Calculated properties

Ba3YNiO6 (R-3c) by PBE+U => lattice parameter a 10.34 Å, lattice parameter c 11.56 Å
body-centered cubic tantalum by DFT-PBEsol => calculated density 16.98 g/cm3, average nearest-neighbor distance 2.843 Å, lattice parameter a 3.283 Å, ⟨d_NN⟩ (Ta site, 8-fold coordination) 2.843 Å [experimental value: density 16.6 g/cm³ (bulk), a = 3.303 Å (bcc, 85 K, powder X-ray diffraction)]